| compound | space group | case | functional | remark | result | lab value |
|---|---|---|---|---|---|---|
| hcp Ni | - | no spin | r2SCAN meta-GGA | doubtful | electronic density of states near the Fermi level (within about 0.4 eV) 2.248 states/eV per atom | - |
| B2NAs | P-4m2 | - | PW91 | doubtful: so small a gap may close between the k-points | calculated energy gap 0.0 eV | - |
| SnBrCl | No. 129 | - | SCAN | doubtful: it includes the strain energy of another functional's geometry | heat of formation -0.9 eV per atom | - |
| fcc Ag | - | - | r2SCAN meta-GGA | - | elastic stiffness c44 45.23 GPa; Poisson's ratio from the Hill-averaged bulk and shear moduli 0.369; polycrystalline longitudinal elastic wave velocity vl 3.712 km s⁻¹; polycrystalline transverse sound velocity 1.689 km s⁻¹; elastic Debye temperature θD 219.2 K | C44 = 46 GPa (single crystal, 300 K), Poisson's ratio = 0.37 (fcc, annealed), longitudinal speed of sound = 3600 m/s (typical value), transverse speed of sound = 1590 m/s, or 1.59 km/s (from measured elastic properties), Debye temperature = 215 K (fcc) |
| Cd3Mn2Te5 | R-3m | spins alternating (10-10) planes | HSE06 hybrid DFT | - | magnetic moment per atom 0.0 Bohr magnetons per atom | - |
| Co8Sb3As | P4mm | no spin | DFT (PBEsol) | doubtful | electronic density of states near the Fermi level (within about 0.4 eV) 1.483 states/eV per atom | - |
| MnGeS2 | No. 12 | - | DFT (PBE) | - | atomic volume 19 Å³/atom | - |
| Ag5Ti2F13 | C2/m | - | DFT (PBEsol) | - | heat of formation -2.1 eV per atom | - |
| alpha-Ga2O3 | - | -2.4% biaxial strain in the (0001) plane | DFT (PBEsol) | - | atomic volume 9 Å³/atom | unstrained Ga2O3 (C2/m): volume = 10.44 Å³/atom (273 K, diffraction) |
| PdCoNi2 | No. 216 | - | DFT (PBE) | - | magnetic moment per atom 0.9 Bohr magnetons per atom | - |
| PtSTe | - | 2D sheet | DFT (PBE) | - | calculated lowest direct band-gap energy E_dir 0.542 eV | - |
| Be4La2YScO10 | No. 1 | -3% uniaxial strain along [001] | HSE06 hybrid DFT | - | calculated lowest direct band-gap energy E_dir 6.107 eV | - |
| T1-phase NaNbO3 | - | -4.5% biaxial strain in the (001) plane, other dimensions held | MS2 | - | hole effective mass (harmonic mean over directions) 1.838 mₑ | - |
| Hg2NiOF4 | No. 36 | - | PBE+U | - | heat of formation -1.6 eV per atom | - |
| ordered MnSe0.75Te0.25 | - | 2D sheet, +1.5% uniaxial strain along a shortest lattice vector, other dimensions held | DFT (PBEsol) | - | electronic density of states near the Fermi level (within about 0.2 eV) 0.474 states/eV per atom; spin polarization near the Fermi level 32.44 %; maximum spin magnetic moment on a single atom 1.585 μB; ΔE vs. the undeformed cell 1.142 meV atom⁻¹; 2D uniaxial stress σ (positive in tension) 0.919 N/m | - |
| MoTe2 | - | 2D sheet, +2.4% uniaxial strain along a shortest lattice vector | DFT (PBEsol) | without LO-TO splitting | highest-frequency Γ mode without LO–TO splitting 295 cm^-1 | - |
| ZnS | No. 156 | -2% biaxial strain in the (0001) plane | DFT (PBEsol) | - | strain perpendicular to the (0001) plane 1.320 % | - |
| NbTe2 | R3m | - | rev-vdW-DF2 | - | heat of formation -0.4 eV per atom | - |
| cubic SrTiO3 | Pm-3m | - | optB88-vdW | - | Poisson's ratio from the Hill-averaged bulk and shear moduli 0.237; polycrystalline longitudinal elastic wave velocity vl 8.096 km s⁻¹; polycrystalline transverse sound velocity 4.753 km s⁻¹; elastic Debye temperature θD 682.5 K | Poisson's ratio = 0.23, longitudinal speed of sound = 8.03 km/s (perovskite, isotropic aggregate value), transverse speed of sound = 4.778 km/s (perovskite, cubic, 298 K, Hill average of single-crystal constants, ultrasonic pulse), Debye temperature = 490 K |
| L21 MgNi2Sn | - | - | DFT (PBE) | - | electronic density of states near the Fermi level (within about 0.2 eV) 0.514 states/eV per atom; mean magnitude of the group velocity on the Fermi surface 6.397 10⁵ m/s | - |
| WNbSe2Te2 | No. 156 | - | DFT (PBEsol) | doubtful: it includes the strain energy of another functional's geometry | heat of formation -0.5 eV per atom | - |
| CaZnF4 | Cmmm | - | DFT (PBEsol) | - | heat of formation -3.1 eV per atom | - |
| CoAg2Cu2 | No. 160 | - | DFT (PBE) | - | electronic density of states near the Fermi level (within about 0.2 eV) 0.578 states/eV per atom; spin polarization near the Fermi level -51.12 %; maximum spin magnetic moment on a single atom 1.679 μB | - |
| ordered Sc0.5In0.5N | No. 166 | -0.75% uniaxial strain along [0001] | SevenNet-0 (machine-learned potential) | - | atomic volume 12 Å³/atom | - |
| Hf2V3N5 | No. 166 | -0.8% biaxial strain in the (0001) plane | DFT (PBEsol) | - | strain perpendicular to the (0001) plane 0.712 % | - |
| Ga5AlN6 | No. 157 | - | GFN1-xTB (tight binding) | - | atomic volume 13 Å³/atom | - |
| HfNbCN | No. 160 | -3% uniaxial strain along [1-100] | r2SCAN meta-GGA | - | mean transverse normal strain 0.781 % | - |
| YFeO3 | P63/mmc | spins ferromagnetic | HSEsol | - | magnetic moment per atom 1.0 Bohr magnetons per atom | - |
| Ru2AlNi | P2/m | at 5 GPa | PET-OMat-S (machine-learned potential) | - | atomic volume 13 Å³/atom | - |
| AlIn5As6 | Cm | +2% uniaxial strain along [010] | PBE+D3(BJ) | - | atomic volume 28 Å³/atom | - |
| TaTiN2 | No. 44 | +3% biaxial strain in the (010) plane | DFT (PBEsol) | - | electronic density of states near the Fermi level (within about 0.2 eV) 0.722 states/eV per atom; mean magnitude of the group velocity on the Fermi surface 2.343 10⁵ m/s; ΔE vs. the undeformed cell 39.39 meV atom⁻¹; avg. in-plane stress (+ = tension) 19.57 GPa | - |
| Ga5AlP5Sb | No. 156 | - | DFT (PBEsol) | - | elastic stiffness c44 35.18 GPa | - |